Calculations on ZrCo3Si2 (P6/mmm) with PET-OMat-S (machine-learned potential) yield an elastic constant C44 of 112.3 GPa, a Poisson's ratio (Hill average) of 0.247, a longitudinal speed of sound in a polycrystal of 7.094 km/s, a transverse speed of sound in a polycrystal of 4.111 km/s and an elastic Debye temperature of 579.5 K.
With r2SCAN, we obtain for As2 Ba1 Cu2 La1 (P-3m1) a volume of 23.2 Å³/atom.
With PBEsol, we obtain for Al1 As1 Ga1 In2 Sb3 (P1) ((001)-plane biaxial strain: +2%, cell clamped out of plane) a lowest optical phonon at the zone centre (negative if imaginary) of 49.46 cm⁻¹.
Calculations on PtCu4 (I4/m) with WC yield a density of states within about 0.4 eV of the Fermi level of 0.358 states/eV per atom.
With PBEsol, we obtain for O4 Si1 Sn1 (I-4) (under biaxial strain of +3% in the (001) plane) an energy relative to the unstrained cell of 2.021 meV/atom and a mean in-plane stress, positive in tension of 0.804 GPa.
Calculations on FeAsS (P21/c) with r2SCAN yield a lattice constant a of 5.697 Å, a lattice constant b of 5.643 Å, a lattice constant c of 5.715 Å, a density of 6.338 g/cm³, a mean distance to the nearest neighbour of 2.242 Å and a β of the conventional cell of 111.7 °. When FeAsS (P21/c) is measured, a = 5.761, b = 5.684, c = 5.767 Å (single crystal, 298 K, single-crystal X-ray diffraction, on the paper's own axes) and the density is 6.07 g/cm³ (arsenopyrite, specific gravity).
With HSE06, we obtain for Co4Ti3Fe (Im-3m) a density of states within about 0.2 eV of the Fermi level of 0.337 states/eV per atom, a spin polarisation near the Fermi level of 69.22 % and a largest spin moment on one atom of 3.382 μB.
Calculations on Al1 Ba1 Zn3 (I4mm) with r2SCAN+rVV10 yield a calculated band gap of 0.00 eV.
With PBEsol, we obtain for Ba1 Pt1 Sr1 (I4mm) (constrained to the BaSrCu lattice) a resistivity from phonons at 300 K (in the basal plane) of 67.97 μΩ cm, a resistivity from phonons at 300 K (along c) of 50.47 μΩ cm, an electron-phonon coupling constant λ of 0.375 and an electrons' mean free path at 300 K of 7.538 nm.
With HSE06, we obtain for Ba3 La1 (P-6m2) (remark: without LO-TO splitting) a highest zone-center phonon frequency of 87 cm-1.
With HSE06, we obtain for dimanganese arsenide (P4/nmm) (+3% axial strain in the [100] direction) a calculated band gap of 0.00 eV.
Calculations on LaCuZn2Ge (Fmm2) with PBEsol yield a density of states within about 0.4 eV of the Fermi level of 0.399 states/eV per atom and a highest zone-centre vibration of the computed cell of 240.7 cm⁻¹.
Calculations on tungsten dinitride (P-6m2) ((10-10)-plane biaxial strain: +2.4%, cell clamped out of plane) with r2SCAN yield a mean distance to the nearest neighbour of 1.671 Å, a shortest distance from W to its first shell of neighbours of 2.105 Å and a longest distance from W to its first shell of neighbours of 2.127 Å.
With PBEsol, we obtain for Ni2 Pd1 Pt1 (P4/mmm) (constrained to the FePtNi2 lattice) a density of states within about 0.2 eV of the Fermi level of 1.534 states/eV per atom, a mean Fermi velocity of 2.803 10⁵ m/s, a spin polarisation near the Fermi level of -49.04 % and a largest spin moment on one atom of 0.671 μB.
With PET-OMat-S (machine-learned potential), we obtain for Nb2 Pd1 (I4/mcm) a volume of 17.7 Å³/atom.
With HSE06, we obtain for Ag1 Ba1 Sc2 Zn1 (I4mm) a bulk modulus of 38 GPa.